{"compound": "alpha-GaTe", "system": "neutral gallium-on-tellurium antisite (site 2 of 3), 36-atom simulation cell, Ga-rich chemical potentials", "method": "DFT (r2SCAN)", "remark": "doubtful: it includes the strain energy of another functional's geometry", "defect formation energy [eV]": 1.27}
{"compound": "alpha-GeSe", "space_group": "Pnma", "system": "sheet, 3 layers", "method": "DFT (LDA)", "orientationally averaged effective hole mass (harmonic average) [m_e]": 0.291}
{"compound": "LaAlO3", "space_group": "I4/mcm", "system": "(100) surface, 10.8 Å film", "method": "DFT-PBE", "theoretical minimum direct energy gap [eV]": 3.811, "measured": "bulk LaAlO3 (R-3c): band gap = 5.6 eV (single crystal, optical measurement)"}
{"compound": "Au2In3Sn", "space_group": "R3m, #160", "method": "DFT-PBEsol", "volume [Å³/atom]": 23.7}
{"compound": "(110) ScInN2 surface", "space_group": "P4/mmm, #123", "system": "thickness t = 11.4 Å", "method": "DFT-PBE", "electron affinity χ [eV]": 3.66}
{"compound": "B2 MgAu", "space_group": "Pm-3m, #221", "system": "palladium at the gold position, sublattice concentration 1/16", "method": "DFT (r2SCAN)", "a-axis length [Å]": 3.259, "average distance from the impurity site to the 8 nearest atoms [Å]": 2.802, "ΔV_atom/V_atom [%]": -0.690}
{"compound": "(010) HfZrTiN3 surface", "space_group": "Imm2, #44", "system": "thickness t = 8.9 Å", "method": "DFT-PBEsol", "specific surface energy [J/m²]": 1.62}
{"compound": "WSe2", "system": "neutral tungsten vacancy in a sheet, 36 atoms per supercell", "method": "DFT (LDA)", "remark": "doubtful: the moment doesn't fit the electron count, so bands are partly filled on this k-mesh", "total spin magnetic moment of the cell [μB]": 1.454, "largest single-site spin moment (m_max) [μB]": 0.088}